[r²SCAN] cotunnite-type europous fluoride: atomic volume = 14.7 Å3/atom [measured: EuF2 (Fm-3m): volume 16.23 Å³/atom (diffraction)]
[r²SCAN] LaRuGe in P4/nmm: atomic volume = 22.2 Å3/atom
[r2SCAN+U] yttrium titanium vanadium oxide (Y6TiV5O24) in No. 119: atomic volume = 13.5 Å3/atom
[r²SCAN] protactinium iron phosphide (PaFe4P12) in No. 204: atomic volume = 13.7 Å3/atom
[r²SCAN] Ta-Nb-Au compound Ta2NbAu2 in No. 139: atomic volume = 17.6 Å3/atom
[GGA-PBEsol] Na2KSbO4 in No. 13: atomic volume = 13.4 Å3/atom
[r2SCAN+rVV10] NaBiS2 in Cmme: atomic volume = 23.3 Å3/atom
[r²SCAN] manganese cobalt silicide (MnCo2Si3) in No. 65: atomic volume = 10.4 Å3/atom
[r2SCAN+rVV10] Tl4SiCS6 in No. 2: atomic volume = 25.0 Å3/atom
[r2SCAN+rVV10] Rb3As2Br9 in No. 164: atomic volume = 32.2 Å3/atom
[GGA-PBEsol] hafnium niobium nitride (Hf11Nb5N16) in No. 107: atomic volume = 11.1 Å3/atom
[r²SCAN] scandium magnesium silicide (Sc3Mg12Si) in No. 11: atomic volume = 22.7 Å3/atom
[r²SCAN] calcium gold antimonide (Ca6Au5Sb) in No. 71: atomic volume = 24.4 Å3/atom
[r²SCAN] Sc-Ni compound ScNi3 in No. 26: atomic volume = 12.8 Å3/atom
[r2SCAN+U] Na2NiO3 in Fddd: atomic volume = 9.8 Å3/atom
[HSEsol] LaSb3S6 in P21/c: atomic volume = 24.2 Å3/atom
[r2SCAN+rVV10] rubidium mercury thallium telluride (Rb7Hg4TlTe4) in No. 215: atomic volume = 37.5 Å3/atom
[r²SCAN] TiInB in P-6m2: atomic volume = 14.8 Å3/atom
[r²SCAN] sodium metaniobate (NaNbO3) in No. 2: atomic volume = 14.8 Å3/atom [measured: NaNbO3 (Pbcm): volume 11.92 Å³/atom (diffraction)]
[r²SCAN] W-Al compound W4Al in No. 87: atomic volume = 15.7 Å3/atom
[r²SCAN] Ca3SiO5 in R3m: atomic volume = 12.7 Å3/atom [measured: volume 13.10 Å³/atom (diffraction)]
[r²SCAN] manganese cobalt antimonide (MnCoSb) in No. 129: atomic volume = 16.8 Å3/atom
[r2SCAN+rVV10] CdNiF6 in R-3: atomic volume = 11.9 Å3/atom
[HSE] TiAlPN4 in No. 146: atomic volume = 11.6 Å3/atom